Formula, Space group, System, experiment, Theory, Remark, Result
beta-MoB2, R-3m, "neutral Mo vacancy, 24-atom cell", -, r2SCAN, -, mean outward shift of the defect site's first shell of neighbours -0.035 Å; largest shift of a host atom 0.077 Å
TlGaSeTe, R3m, "sheet, number of layers: 4", -, PBE+D3(BJ), doubtful, work function 4.80 eV
V6FeNi, Pm-3, -, -, PET-OMat-S (machine-learned potential), -, volume 12.6 Å³ per atom
SrCaPBr(110) surface, P4/mmm, 12.3 Å slab, -, SevenNet-l3i5 (machine-learned potential), -, surface energy 0.28 J/m²
BaAl2TiO6, R-3, "Ge dopant on an Al site (Ge_Al), sublattice concentration 1/8", -, PW91, -, net spin moment of the cell 1 μB; largest spin moment on one atom 0.265 μB
ordered Mg0.5Zn0.5O, Cm, at a (11-20) biaxial strain of +3%, -, PBEsol, -, lattice constant a 5.828 Å; lattice constant b 3.174 Å; lattice constant c 5.284 Å
Y2Sc3N5(100) surface, C2/m, 19.1 Å slab, -, PBE, -, surface energy 2.84 J/m²
β-LiAsSe2(010) surface, -, 5.4 Å slab, -, revPBE+D3(BJ), doubtful: it includes the strain energy of another functional's geometry, surface energy 0.45 J/m²
SnS2 (tin(IV) sulfide), I-42d, "(110)-oriented surface, 6.1 Å slab", -, PBEsol, -, surface energy 0.29 J/m²
InCu3O2, R-3m, -, -, PBE, without LO-TO splitting, highest zone-center phonon frequency 594 cm⁻¹
MgEu, Pm-3m, -, -, MACE-MPA-0 (machine-learned potential), -, volume 32.6 Å³ per atom
wurtzite CdTe, P63mc, "(11-20) surface, 13.8 Å film", "CdTe (P63mc): band gap 1.47 eV (film, UV-Vis absorption)", PBE0@PBE, -, calculated band gap 2.67 eV
MoReS4, Pmma, "sheet, 2 layers", -, PBE+D3(BJ), -, mean distance to the nearest neighbour 2.387 Å; height between the outermost atoms 9.351 Å; mean spacing of the layers 6.049 Å
TaMoS4, P-6m2, "Cl dopant on a S site (Cl_S) (next to 3 Mo), doped with 6.25% chlorine", -, PBE+D3(BJ), -, lattice constant a 3.228 Å; lattice constant c 11.89 Å; mean distance from the doped site to its 3 nearest neighbours 2.481 Å; change in volume per atom -0.869 %
Nb2WCN2, Amm2, -, -, PBEsol, -, density of states within about 0.4 eV of the Fermi level 0.174 states/eV per atom
PdNb2S6, C2/m, "sheet, number of layers: 2", -, PBE+D3(BJ), -, mean distance to the nearest neighbour 2.400 Å; height between the outermost atoms 9.385 Å; mean spacing of the layers 5.725 Å